compound  space group  system  functional  remark  result  experiment
hexagonal NiCu  P6<sub>3</sub>/mmc, #194  -  DFT-PBEsol  -  volume 10.7 A^3/atom  -
hexagonal LiO  -  under uniaxial strain of +0.5% in the [11-20] direction  DFT-PBEsol  -  mean ε<sub>trans</sub> -0.089 %  -
cubic GeTe  -  -  DFT-PBEsol  -  volume 25.7 A^3/atom  volume 26.81 Å³/atom (diffraction)
cubic perovskite SrNbO<sub>3</sub>  -  under uniaxial strain of -1% in the [110] direction  DFT (r2SCAN)  -  energy relative to the unstrained structure 0.784 meV per atom; stress along the uniaxial loading direction (positive for tension) -1.950 GPa  -
trigonal LaBiSc2O6  #156  -  SevenNet-l3i5 (machine-learned potential)  -  volume 14.0 A^3/atom  -
hexagonal Ca<sub>2</sub>Hg<sub>2</sub>CSe  P-6, #174  -  DFT (r2SCAN)  -  calculated bandgap 0.00 eV  -
antiperovskite Ca<sub>3</sub>SnO  -  strained +2.4% in shear between [001] and [110]  HSEsol  -  calculated minimum direct energy gap 0.337 eV  -
NbSe<sub>2</sub>  -  sheet, biaxial in-plane strain ε = +1.5%  DFT-PBE  without LO-TO splitting  top zone-centre optical mode 274 cm-1  -
CO2  C2  -  DFT-PBEsol  -  calculated density 2.658 g cm⁻³; mean nearest-neighbour (NN) spacing 1.386 Å; cell parameter a 6.047 Å; b lattice parameter 9.978 Å; c lattice constant 4.000 Å; cell angle beta (conventional cell) 114.3 degrees  CO2 (cubic, Pa-3): density 1.56 g/cm³ (194 K)
cubic RuCo  Pm-3m, #221  -  DFT-PBE  -  near-Fermi-level density of states (DOS, window half-width ≈ 0.2 eV) 1.716 states/eV per atom; avg. Fermi velocity v<sub>F</sub> 3.173 10⁵ m/s; electron spin polarization in an energy window around E<sub>F</sub> -49.15 %; largest on-site spin moment 1.421 μ_B  -
cubic Cs<sub>2</sub>AgInBr<sub>6</sub>  -  -  MACE-MPA-0 (machine-learned potential)  -  formation energy -1.32 eV atom⁻¹  -
trigonal GeBiSb<sub>3</sub>Te<sub>7</sub>  P3m1, #156  under biaxial strain of +1.5% in the (0001) plane  PBE0@PBE  doubtful: the step to a band edge, which was taken from another method's bands, may not hold here  calculated minimum direct energy gap 0.988 eV  -
GaIn2P2As  P3m1  -  HSE06@PBE  -  calculated minimum direct energy gap 1.231 eV  -
MoReTe4  P-6m2  at 3 GPa  optB86b-vdW  -  calculated bandgap 0.00 eV  -
MnAs  P63/mmc  started as wurtzite  DFT-PBE  not the ground state; doubtful  avg. Fermi velocity v<sub>F</sub> 3.417 10⁵ m/s  -
cubic YP  Fm-3m, #225  -  DFT-PBEsol  -  formation energy -1.70 eV atom⁻¹  formation enthalpy -73.7 kcal/mol (NaCl type)
rock-salt NbN  -  -  DFT-PBE  -  volume 10.8 A^3/atom  volume 10.47 Å³/atom (diffraction)
hexagonal TiN  P6<sub>3</sub>/mmc, #194  in the ZrN lattice  DFT-PBE  -  near-Fermi-level density of states (DOS, window half-width ≈ 0.2 eV) 0.509 states/eV per atom; second-order elastic constant C<sub>11</sub> 136.8 GPa; second-order elastic constant C<sub>12</sub> 132.2 GPa; second-order elastic constant C<sub>13</sub> -31.81 GPa; second-order elastic constant C<sub>33</sub> 332.1 GPa; second-order elastic constant C<sub>44</sub> -3.91 GPa  -
rhombohedral Co<sub>2</sub>Ni<sub>3</sub>Si<sub>10</sub>  R-3m, #166  -  SevenNet-l3i5 (machine-learned potential)  -  volume 13.1 A^3/atom  -
tetragonal TiWO<sub>5</sub>  I4mm, #107  -  vdW-DF-cx  doubtful  hole effective mass (harmonic mean over directions) 1.446 m₀  -
tetragonal CaAu<sub>3</sub>  I4/mmm, #139  -  DFT-PBE  -  near-Fermi-level density of states (DOS, window half-width ≈ 0.2 eV) 0.343 states/eV per atom; avg. Fermi velocity v<sub>F</sub> 9.150 10⁵ m/s  -
AlB2-type HoB<sub>2</sub>  -  under biaxial strain of +2% in the (0001) plane  WC  doubtful  near-Fermi-level density of states (DOS, window half-width ≈ 0.2 eV) 4.808 states/eV per atom; electron spin polarization in an energy window around E<sub>F</sub> -93.01 %  -
Cu4InGa3O8  P-3m1  -3% biaxial strain in the (0001) plane  DFT-PBE  -  volume 11.6 A^3/atom  -
tetragonal Fe<sub>3</sub>PtNi<sub>2</sub>  P4/mmm, #123  -  LDA (VWN)  -  net spin moment 1.61 μ_B/atom  -
stishovite (SiO2)  P42/mnm  +3% uniaxial strain along [100]  BKS (force field)  -  volume 7.7 A^3/atom  unstrained SiO2 (P42/mnm): volume 7.77 Å³/atom (300 K, diffraction)
orthorhombic Pb<sub>2</sub>SnS<sub>2</sub>Se  Imm2, #44  -  DFT (LDA)  without LO-TO splitting  top zone-centre optical mode 207 cm-1  -
orthorhombic Ir<sub>3</sub>CuAl<sub>12</sub>  Pmm2, #25  pressure: 10 GPa  PET-OMat-S (machine-learned potential)  -  volume 14.6 A^3/atom  -
trigonal Bi<sub>5</sub>SbTe<sub>6</sub>  P3m1, #156  under biaxial strain of -1.5% in the (0001) plane  PBE+D3(BJ)  -  cell parameter a 4.335 Å; c lattice constant 24.16 Å; calculated density 8.162 g cm⁻³; mean nearest-neighbour (NN) spacing 3.072 Å; shortest Bi–X distance (X in the first shell) 3.044 Å; maximum first-shell Bi–neighbour separation r<sub>max</sub> 3.238 Å  -
tetragonal ordered Sn<sub>0.5</sub>Ge<sub>0.25</sub>Si<sub>0.25</sub>O<sub>2</sub>  I-4, #82  -  DFT (LDA)  -  calculated bandgap 1.88 eV  -
BaCaZr2O6  Imm2  -  HSE06@PBE  -  calculated minimum direct energy gap 5.643 eV  -
Rb5CuSe3  P-62m  +3% biaxial strain in the (11-20) plane  DFT-PBE  -  calculated bandgap 0.26 eV  -
orthorhombic Sc<sub>2</sub>AlN<sub>3</sub>  Immm, #71  -  PET-MAD-S 1.6 (machine-learned potential)  -  Hill-averaged shear modulus G<sub>H</sub> 168.6 GPa; E<sub>Hill</sub> 399.6 GPa; Poisson's ratio ν<sub>H</sub> in the Hill approximation 0.185; longitudinal wave velocity of the polycrystalline aggregate 10.13 km s⁻¹; v<sub>t</sub> (polycrystal) 6.299 km s⁻¹; elastic Debye temperature θ<sub>D</sub> 948.5 K  -